Calculated properties

TbScS3 (space group Pnma)
functional: HSE06 hybrid DFT
remark: 4f levels left out
calculated energy band gap: 2.8 eV

rhombohedral strontium zinc gallium sulfide Sr₂ZnGaS (space group R3m, #160)
functional: DFT (PBEsol)
phonon-limited resistivity along the most conductive direction at 300 K: 25.29 μΩ cm
resistivity anisotropy ρ_max/ρ_min: 104.93
ρ_ph(77 K) from Ziman's resistivity formula: 7.44 μΩ cm
phonon-limited temperature coefficient of resistivity α (300 K): 0.35 % per K
electron mean free time in the Drude model at 300 K: 8.9 fs
Drude plasma frequency ω_p from PBEsol: 3.82 eV

corundum-type In₂O₃ (space group R3̄c, #167)
functional: r2SCAN meta-GGA
volume: 13 A^3/atom
expt.: volume = 12.61 Å³/atom (diffraction)

orthorhombic PrPdCd₄ intermetallic (space group Cmcm, #63)
functional: r2SCAN meta-GGA
ρ_calc: 8.40 g cm⁻³
DOS at the Fermi level: 0.619 per eV per atom

GeSiCl (space group P-3m1)
functional: r²SCAN+rVV10
calculated energy band gap: 1.4 eV

trigonal Na₂TlGe₃Cl₉ (space group P3c1, #158)
functional: r2SCAN meta-GGA
electronic dielectric permittivity ε_el (r2SCAN meta-GGA): 3.37

monoclinic K₄OBr₂ (space group C2/m, #12)
functional: HSE06 hybrid DFT
calculated energy band gap: 2.8 eV

orthorhombic TlSn₄SbO₁₂ (space group P2₁2₁2, #18)
functional: r2SCAN meta-GGA
formation energy from the elements: -1.6 eV atom⁻¹

cubic neodymium zirconium oxide Nd₂Zr₂O₇ (space group Fd3̄m, #227)
functional: r2SCAN meta-GGA
clamped-ion dielectric permittivity ε(∞): 4.44
frequency of the lowest Γ-point optical mode: 45 1/cm
wavenumber of the highest vibrational mode at the Brillouin zone center with TO–LO splitting: 752 1/cm
mean polar phonon frequency: 149 1/cm

rhombohedral scandium indium oxide ScInO₂ (space group R3̄m, #166)
functional: r²SCAN+rVV10
magnetic moment: 0.0 μB/atom

tetragonal BaPd₂Al₂ intermetallic (space group P4/nmm, #129), wavelength: 532, thickness: 10
functional: DFT (PBEsol)
minimum principal-axis plasma energy ħω_p,min: 3.30 eV
optical reflectivity at a wavelength of 532 nm: 67 %
localized surface plasmon resonance quality factor −ε_1/ε_2 at 532 nm: 1.04
CIELAB L*: 85
a* (redness/greenness): -6
CIELAB b*: 18

monoclinic KBe₂Br₃Cl₂ (space group Cm, #8)
functional: r²SCAN+rVV10
magnetic moment: 0.0 μB/atom

rhombohedral strontium calcium nitride SrCaN (space group R3m, #160)
functional: r²SCAN, for the best-conducting or the mean polarisation
interband onset energy (interband ε₂ = 1, best-conducting or average polarisation): 1.69 eV
ħω_p of the lowest plasmon (most conductive polarisation or polarisation average): 1.33 eV

Tl5Se3 (space group I4/mcm)
functional: r2SCAN meta-GGA
ρ_calc: 9.11 g cm⁻³
E_compound − E_competing phases: 26 meV atom⁻¹
cohesive energy E_c: 2.66 eV atom⁻¹
DOS at the Fermi level: 0.28 per eV per atom
expt.: Tl5Se3 (Cr5B3 type, P4/n): density = 9.26 g/cm³ (diffraction)

LiGaS2 (space group Pna21)
functional: HSE06 hybrid DFT
calculated energy band gap: 4.2 eV
expt.: band gap = 4.15 eV

tetragonal potassium mercury arsenide KHgAs (space group P4/nmm, #129)
functional: HSE06 hybrid DFT
calculated energy band gap: 0.0 eV
expt.: KHgAs (P63/mmc): band gap = 0.14 eV (single crystal, thermal activation fit of resistivity)

γ-SnF₂
functional: r2SCAN meta-GGA
volume: 18 A^3/atom
expt.: SnF2 (P212121): volume = 18.11 Å³/atom (diffraction)

rhombohedral tin sulfide SnS (space group R3, #146)
functional: r2SCAN meta-GGA
ρ_calc: 4.45 g cm⁻³
cohesive energy E_c: 3.56 eV atom⁻¹
expt.: SnS (Pnma): density = 5.08 g/cm³ (288 to 298 K), cohesive energy = 682 kJ/mol (heats of formation)

trigonal potassium hafnium fluoride K₂HfF₆ (space group P3̄, #147)
functional: r²SCAN+rVV10
remark: without LO-TO splitting
highest-frequency Γ mode without LO–TO splitting: 598 1/cm

monoclinic H₂OF₃ (space group C2, #5)
functional: r²SCAN+rVV10
ρ_calc: 2.04 g cm⁻³
E_compound − E_competing phases: 8 meV atom⁻¹
cohesive energy E_c: 2.85 eV atom⁻¹

rhombohedral cadmium indium chloride CdInCl₃ (space group R3m, #160)
functional: DD-r²SCANH with spin-orbit coupling
calculated energy band gap: 3.7 eV

Ni5O3(OH)4 (space group C2)
functional: r2SCAN meta-GGA
site magnetic moment (max.): 1.65 μ_B
saturation magnetization: 0.00 T
magnetic energy difference ΔE = E_other − E_FM (lowest-energy other order): -96 meV per magnetic atom

CrSBr (space group F-43m)
functional: r²SCAN+rVV10
m_h* along the heaviest direction: 4.78 m_0
energy separation between the highest and second-highest valence bands at the VBM k-point: 0.06 eV
minimum CB to CB+1 separation ΔE_min around the CBM: 0.42 eV
minimum splitting between the top two valence bands near the VBM: 0.00 eV

cubic Lu₂PtHg intermetallic (space group Fm3̄m, #225)
functional: r2SCAN meta-GGA
volume: 22 A^3/atom

spinel ZnSc₂S₄
functional: an optimally tuned hybrid (PBE-based)
tuned short-range Fock exchange fraction α: 30.7 %
second central moment of the Wannier function used in the tuning procedure: 2.19 Å²

rhombohedral bismuth cadmium palladium oxide Bi₂CdPdO₆ (space group R3, #146)
functional: a switching path
theoretical polarization switching field: 46.4 MV/cm

PbTeO3 (space group R3m)
functional: HSE06 hybrid DFT
calculated E_g^dir: 4.51 eV
ρ_calc: 5.33 g cm⁻³
expt.: PbTeO3 (cubic): density = 7.39 g/cm³ (directly measured density)

tetragonal YCoGa₅ intermetallic (space group P4/mmm, #123)
functional: DFT (PBEsol)
resistivity ρ at 300 K: 13 μΩ cm

Rb2Cd3O4 (space group C2/c)
functional: r2SCAN meta-GGA
magnetic moment: 0.0 μB/atom

rhombohedral rubidium potassium cadmium phosphide Rb₂K₂CdP₂ (space group R3̄m, #166)
functional: r²SCAN+rVV10
volume: 37 A^3/atom

rhombohedral NaHS (space group R3m, #160)
functional: at 0 K, r²SCAN
largest linear electro-optic coefficient at constant strain: 3.11 pm/V
highest clamped EO figure of merit n³r: 17.3 pm/V
maximum clamped electro-optic figure of merit n³r/ε (ε along the field): 2.57 pm/V

orthorhombic cesium yttrium zinc telluride CsYZnTe₃ (space group Cmcm, #63)
functional: r2SCAN meta-GGA
clamped-ion dielectric permittivity ε(∞): 6.07